Calculated properties

ordered Mg0.5Zn0.5O [P4/mmm, #123], under biaxial strain of -1.5% in the (001) plane by PBE0@PBE => calculated band gap 4.39 eV [experiment: Mg0.5Zn0.5O (alloy, P63mc): band gap = 4.5 eV (film)]
caesium magnesium fluoride (CsMgF3) [Pm-3m, #221] by HSE03 => calculated band gap 8.76 eV
coesite (silicon dioxide), under biaxial strain of +2.25% in the (001) plane by HSE06@PBE => calculated band gap 7.47 eV [experiment: unstrained SiO2 (amorphous, fused silica): band gap = 9.0 eV (298 K)]
wurtzite aluminium phosphide by hybrid DFT (HSE06) => calculated band gap 2.87 eV [experiment: AlP (F-43m): band gap = 2.5 eV]
SnGeSSe3 [P3m1, #156], +1% uniaxial strain parallel to [1-100] by hybrid DFT (HSE06) => calculated band gap 0.61 eV
CdZn4SSe4 [Imm2, #44] by DFT-PBEsol => calculated band gap 1.06 eV
GaBSb2 [R3m], on the lattice of InBSb2 by DFT-PBEsol => calculated band gap 0.00 eV
W3MoS3Se5 [P3m1, #156] by DFT-PBEsol => calculated band gap 0.33 eV
Co2NiCu2Al5 [P4mm], -0.75% biaxial strain in the (001) plane by DFT-PBEsol => calculated band gap 0.00 eV
KYS2 [R-3m, #166], +1.5% uniaxial strain parallel to [1-100] by HSE06@PBE => calculated band gap 3.43 eV [experiment: KYS2 (R-3m): band gap = 4.01 eV (doped, band edge in photoluminescence excitation)]
CaTi4S8 [R-3m, #166] by rSCAN => calculated band gap 0.00 eV
Cd2MgMoO6 [I4/m, #87] by TPSS => calculated band gap 1.90 eV
Zr2CrB2 [P4/mbm], +3% biaxial strain in the (001) plane by DFT (r2SCAN) (remark: not the ground state) => calculated band gap 0.00 eV
SnGeSeTe [Pmn2_1, #31], +3% equibiaxial strain in (010), other strain components zero by PBE0 => calculated band gap 1.57 eV
niobium(IV) oxide (NbO2), isolated sheet, uniaxial strain of +1.6% parallel to the shortest primitive vector by DFT (r2SCAN) => calculated band gap 0.00 eV
La3YO6 [Pm, #6] by vdW-DF => calculated band gap 3.93 eV
1T-SnSe2 [P-3m1] by GW (G0W0@PBE) => calculated band gap 0.81 eV [experiment: band gap = 0.97 eV (trigonal)]
Al4B4N7As [Pm, #6] by DFT (LDA) => calculated band gap 0.00 eV
4H hexagonal elemental silver, +1.5% [0001]/[11-20] shear strain by DFT (r2SCAN) => calculated band gap 0.00 eV [experiment: unstrained Ag (phase not stated): band gap = 0 eV (a metal, no gap)]
Ba2TiPbO6 [Amm2], +3% biaxial strain in the (001) plane, other dimensions held by DFT-PBE => calculated band gap 0.18 eV
tetragonal zirconium oxide sulfide by hybrid DFT (HSE06) => calculated band gap 1.55 eV
LuTaO4 [I-4m2] by RPBE => calculated band gap 2.76 eV
zabuyelite (Li2CO3) [C2/c] by HSE06@PBE => calculated band gap 7.22 eV [experiment: optical gap = 7.5 eV (roughly, between 7.1 and 7.6 eV by the onset's assumed shape, at 295 K, by reflection electron energy loss spectroscopy)]
ordered Ge0.5Si0.5O2 [P-42_1m, #113], under biaxial strain of -1% in the (001) plane by HSE06@PBE => calculated band gap 5.09 eV